Computed values

## YIn₂Al₂N₅ (#8), under uniaxial strain of -2% in the [010] direction
CHGNet 0.3.0+D3(BJ) (machine-learned potential) results
volume: 14 Å³ per atom

## HfZrNbN₃ (#107), +0.8% equibiaxial strain in (001)
PBEsol results
volume: 11 Å³ per atom

## PdNiAuZn (#216)
PET-OMat-S (machine-learned potential) results
volume: 14 Å³ per atom

## TaWO₄ (#65)
PBEsol results
volume: 11 Å³ per atom

## NiFe (R-3m)
PBE results
volume: 11 Å³ per atom
experiment: NiFe (P4/mmm): volume 11.49 Å³/atom (diffraction)

## NiAs-type nickel bismuthide (#194), under uniaxial strain of +2% in the [0001] direction
optB88-vdW results
volume: 20 Å³ per atom

## KLaHf₂O₆ (#121), under uniaxial strain of +3% in the [001] direction
PBE results
volume: 14 Å³ per atom

## RbSn2PCl6 (P4/mmm)
PBEsol results
volume: 30 Å³ per atom

## TaVS₂ (#166)
LDA results
volume: 14 Å³ per atom

## Mo₆SbS₈ (#148)
PBEsol results
volume: 18 Å³ per atom

## Ru₉Rh (#187)
r2SCAN results
volume: 14 Å³ per atom

## Sn4S7Te (R3m), +2% biaxial strain in the (0001) plane
SevenNet-l3i5 (machine-learned potential) results
volume: 26 Å³ per atom